DFT results

| Formula | Symmetry | Method | Volume per atom [Å³ per atom] | experiment |
|---|---|---|---|---|
| Rb2Sn2S3 | I213, No. 199 | r²SCAN+rVV10 | 35.1 | - |
| In3AsP2 | Imm2 | r²SCAN | 26.6 | - |
| CaSi2B2O8 | P-1, No. 2 | r²SCAN | 8.3 | CaSi2B2O8 (Pnma): volume = 10.46 Å³/atom (diffraction) |
| Sr3SnSe2S2 | Cm, No. 8 | r²SCAN+rVV10 | 28.5 | - |
| KNaHF | R3m | r²SCAN | 16.4 | - |
| SiP | C2/m, No. 12 | HSE06 | 22.6 | SiP (Cmc21): volume = 20.64 Å³/atom (293 K, diffraction) |
| Zr3C2Bi | P63/mmc, No. 194 | r²SCAN | 16.8 | - |
| BaSnO2 | P21/c, No. 14 | r²SCAN | 19.8 | - |
| OsV2N6H6 | P63/mcm, No. 193 | r²SCAN+rVV10 | 7.5 | - |
| ordered NaInBiSb2.5As0.5 | P21/m, No. 11 | r²SCAN | 32.7 | - |
| SrCoAl4 | Pmma, No. 51 | r²SCAN | 18.8 | - |
| SiN | Pbca, No. 61 | r²SCANh | 11.7 | - |
| Zr6ReOs2 | I4/mmm, No. 139 | revTPSS | 18.9 | - |
| 2H-TaS2 | - | r²SCAN+rVV10 | 19.5 | volume = 19.18 Å³/atom (diffraction) |
| RbLiN2 | Pmmm | r²SCAN | 20.1 | - |
| W3Mn | Fm-3m, No. 225 | r²SCAN+rVV10 | 15.0 | - |
| Tc4Os4CN | P3m1 | r²SCAN | 12.3 | - |
| CrVO2(OH)2 | C2/m, No. 12 | r²SCAN+U+rVV10 | 8.9 | - |
| MnAl6C5 | P2/c | r²SCAN | 11.4 | - |
| BeGaBO4 | I-4, No. 82 | r²SCAN | 8.8 | - |
| CdI2-type NiO2 | - | r²SCAN+U | 10.3 | - |
| Rb2SnTe3 | P-1 | HSE06 | 46.0 | - |
| Mg2Sb3(BF4)4F9 | P3, No. 143 | r²SCAN+rVV10 | 12.5 | - |
| W2IrB6 | Cmcm, No. 63 | r²SCAN | 9.4 | - |
| Na16In4GeTe12 | I23 | HSE06 | 30.5 | - |
| ordered InSe0.25S0.75 | Pm, No. 6 | r²SCAN+rVV10 | 24.4 | - |
| Mg2FeSbO6 | R3 | r²SCAN+U | 10.6 | - |
| BiMg2VO6 | Pnma, No. 62 | r²SCAN+rVV10 | 13.0 | - |
| Sc4SbSeI4 | P2/m | r²SCAN | 30.2 | - |
| KNbWO6 | Ima2, No. 46 | r²SCAN+U | 15.8 | - |
| SrAl2C2 | P-3m1, No. 164 | r²SCAN | 14.1 | - |
| Tb2Al | I4/mcm | PBEsol | 25.7 | - |